Computed values

formula  space group  system  expt.  theory  length of lattice vector a [Å]  unit-cell edge length b [Å]  c-axis lattice parameter [Å]  density [g/cm³]  average nearest-neighbor distance [Å]  shortest S–neighbor distance in the first coordination shell [Å]
C12H24MnN6O2S4  P21/c  at 2 GPa  C12H24MnN6O2S4 (P21/c): a = 11.189, b = 7.351, c = 13.827 Å (single crystal, 198 K, single-crystal X-ray diffraction, on the paper's own axes)  r²SCAN+D3(BJ)  10.66  6.809  13.46  1.695  1.169  1.609